First-principles data

The (10-17) surface of Ac3MgAgAs4 (R3m) was studied in r²SCAN+rVV10 (remark: may be polar), where its surface energy equals 0.71 J/m2.
tetragonal Fe8NH (No. 123) was studied in DFT-r2SCAN, where its maximum on-site magnetic moment equals 2.60 μB, its saturation magnetic polarisation Js equals 2.39 T, its absolute value of the spin polarization at EF equals 8 % and its E(lowest non-FM order) − E(FM) equals 115 meV per magnetic atom.
Within r²SCAN+U+rVV10, triclinic NdNi2SbO6 (No. 2) is found to have a crystal density of 6.77 g/cm³ and a formation energy with respect to competing phases of 80 meV per atom.
Within r²SCAN+U, cubic MgMn7O12 (No. 205) is found to have a calculated band-gap energy of 0.81 eV.
rhombohedral Ba2Ti5ReO14 (No. 166) was studied in r²SCAN+U, where its V/N equals 11.7 Å³/atom.
Li3MgFe4As4 (Pmm2) was studied in DFT-r2SCAN, where its formation energy per atom equals -0.47 eV per atom.
Within r²SCAN+rVV10, GaSnTaO6 (P6322) is found to have a magnetic moment per atom of 0.00 μ_B/atom.
hexagonal BaFe12O19 (No. 186) was studied in DFT-HSE06, where its V/N equals 10.9 Å³/atom. As measured, BaFe12O19 (P63/mmc) has a volume of 10.55 Å³/atom (diffraction).
Within r²SCAN+U, MnCr2O6 (P42/mnm) is found to have a B0 of 245 GPa.
Within r²SCAN+rVV10, BiNbO3 (P21) is found to have a V/N of 15.8 Å³/atom.
Within HSE06+D3, orthorhombic HfTe2O5F2 (No. 67) is found to have a calculated lowest direct bandgap of 4.94 eV, a crystal density of 5.81 g/cm³ and a formation energy with respect to competing phases of 93 meV per atom.
La2ThFe3Co10Ni2 (C2) was studied in DFT-r2SCAN, where its maximum on-site magnetic moment equals 2.91 μB, its saturation magnetic polarisation Js equals 1.03 T, its absolute value of the spin polarization at EF equals 61 % and its E(lowest non-FM order) − E(FM) equals 34 meV per magnetic atom.
Within DFT-r2SCAN, trigonal ZnGaN2 (No. 156) (spin-unpolarized) is found to have a formation energy per atom of -0.28 eV per atom.
orthorhombic SrMnWO6 (No. 33) was studied in r²SCAN+U, where its crystal density equals 6.47 g/cm³ and its formation energy with respect to competing phases equals 58 meV per atom.
Within r²SCAN+rVV10, orthorhombic Cs2S2 (No. 71) is found to have a V/N of 41.5 Å³/atom. In the lab, it shows a volume of 43.97 Å³/atom (diffraction).
Nb6Mn6Si4BAs (P-62m) (double counting: fixed, bands: r2scan, kelvin: 600) was studied in r²SCAN+DMFT at 600 K with a fixed double counting, where its magnetic-ion character at the poorer band edge in DMFT, set to 0 if gapless or if a wide band determines the gap equals 0.00 %.
trigonal Be4P2Te (No. 156) was studied in DFT-HSE06, where its calculated lowest direct bandgap equals 2.05 eV.
tetragonal RaLaV2O6 (No. 129) was studied in r²SCAN+U, where its B0 equals 167 GPa.
the tetragonal Hf10MnSb5 (100) surface (No. 97) was studied in DFT-r2SCAN, where its electron work function equals 4.12 eV.
hexagonal Zr4V5Mo3 (No. 187) was studied in DFT-r2SCAN, where its maximum on-site magnetic moment equals 1.14 μB, its saturation magnetic polarisation Js equals 0.07 T and its absolute value of the spin polarization at EF equals 22 %.
Within DFT-r2SCAN, tetragonal CsLiAu2 (No. 122) is found to have a magnetic moment per atom of 0.00 μ_B/atom.
the tetragonal MnFe8 (001) surface (No. 139) was studied in DFT-r2SCAN, where its electron work function equals 3.79 eV.
Within DFT-r2SCAN, orthorhombic CoIn2GaO6 (No. 38) is found to have a calculated band-gap energy of 0.83 eV.
Within DFT-r2SCAN, orthorhombic Mn6IrAl (No. 38) is found to have a B0 of 110 GPa.